Crystal	Symmetry	Functional	Remark	Result	observed
sulfur	P3$_2$21	HSE06+D3	without LO-TO splitting	top optical phonon 525 cm⁻¹	S (Fddd): highest zone-centre phonon 477 cm⁻¹ (the highest of the modes with A_g symmetry, below 20 K, by vibrational spectroscopy)
Ba$_2$Ca$_2$IBr$_7$	Cm	rev-vdW-DF2	-	hole mass (harmonic mean over directions) 1.054 m_e	-